Computed values

ScAl3N4 (Pm-3m) by DFT-PBE → volume 9.4 Å³/atom
Ni₃Bi₄ (0 0 1) (C2/m, #12), film thickness 11.1 Å by DFT-PBE → work function 4.06 eV
cubic GaP (1 1 0), film thickness 15.4 Å by DFT (r2SCAN) (remark: doubtful: it includes the strain energy of another functional's geometry) → surface energy 0.91 J/m2; vs experiment: surface energy = 1.9 J/m² (zinc-blende, (110) face)
In6P5As (Cm) by DFT-PBEsol → formation energy -0.22 eV/atom
SnSi3 (Pmn21) by GLLB-SC → computed band gap 0.52 eV
Hf₃Si₃N₈ (R3, #146), neutral vacant N site (Va_N) (next to 2 Si), supercell size: 28 atoms by HSE06@PBE → computed gap between filled and empty levels 0.934 eV, net spin moment of the cell 1 μB, largest spin moment on one atom 0.102 μB
MnPd2 (Pnma), neutral Pd vacancy (site 2 of 2), 24-atom cell, Mn-rich by DFT (r2SCAN) → formation energy 0.97 eV
CsMnSb (P4/nmm, #129) by DFT-PBE → largest spin moment on one atom 4.459 μB; vs experiment: ordered moment = 4.31 μB (for Mn, at 10 K, by neutron diffraction)
L12 Fe3Pd (Pm-3m), (111) surface, 8.6 Å film by DFT-PBE → density of states within about 0.2 eV of the Fermi level 1.222 states/eV per atom, spin polarisation near the Fermi level -78.03 %, largest spin moment on one atom 2.830 μB
rock-salt MgSe by PW91 → computed band gap 1.93 eV; vs experiment: MgSe (zincblende, F-43m): band gap = 4.0 eV
KC (1 0 0) (Immm, #71), film thickness 9.3 Å by PBE+D3 → ionization energy 3.77 eV
NiAs-type PdSb by DFT (LDA) → volume 19.8 Å³/atom; vs experiment: volume = 20.10 Å³/atom (diffraction)
NiSi (Pmmn), (010) surface, 8.2 Å film by DFT-PBEsol → mean distance to the nearest neighbour 2.304 Å, distance between the film's outermost nuclei 6.491 Å, shortest distance between two atoms 2.263 Å
orthorhombic MgSiN2 (Pna21), (100) surface, 5.3 Å film by PBE0@PBE → electron affinity 1.89 eV
MnZn (Pm-3m, #221), neutral Mn-on-Zn antisite (Mn_Zn), supercell size: 32 atoms by DFT-PBEsol → density of states within about 0.4 eV of the Fermi level 0.694 states/eV per atom, spin polarisation near the Fermi level -16.87 %, net spin moment of the cell 45.89 μB, largest spin moment on one atom 2.828 μB
Si5C3Ge2 (Cm) by MACE-MPA-0 (machine-learned potential) → volume 13.9 Å³/atom
Bi₄AsTe₄Cl (C2/m, #12), two-dimensional crystal, 1 monolayer by PBE+D3(BJ) → ionization energy 4.90 eV
CrTaN₂ (0 1 0) (Cm, #8), film thickness 6.2 Å by DFT (LDA) (remark: not the ground state) → density of states within about 0.2 eV of the Fermi level 0.580 states/eV per atom, spin polarisation near the Fermi level -4.18 %, largest spin moment on one atom 1.838 μB
Na₂SnBi₅ (I4/mmm, #139) by MACE-MPA-0 (machine-learned potential) → bulk modulus 39 GPa
Ga₅AlN₅P (R3, #146), neutral vacant N site (Va_N) (site 3 of 3), supercell size: 24 atoms by hybrid DFT (HSE06) (remark: doubtful: the moment doesn't fit the electron count, so bands are partly filled on this k-mesh) → computed widest gap near the Fermi level 2.003 eV, computed gap between filled and empty levels 0.000 eV, net spin moment of the cell 0.744 μB, largest spin moment on one atom 0.110 μB
IrRh₂Sn (1 0 0) (I4/mmm, #139), film thickness 4.0 Å by DFT (r2SCAN) → computed band gap 0.00 eV
T′-La₂CuO₄ (1 0 0) (I4/mmm, #139), film thickness 10.0 Å by DFT-PBE → surface energy 0.92 J/m2
In₃GaAs₄ (R3m, #160), substitutional Si on the Ga site (Si_Ga), 1-in-4 replacement by PET-OMat-S (machine-learned potential) → substitution energy 0.97 eV
In₃P₂As (P3m1, #156), neutral In-on-P antisite (In_P) (site 2 of 2), relative to the pure elements, supercell of 24 atoms by RPBE (remark: doubtful: it includes the strain energy of another functional's geometry) → formation energy 2.78 eV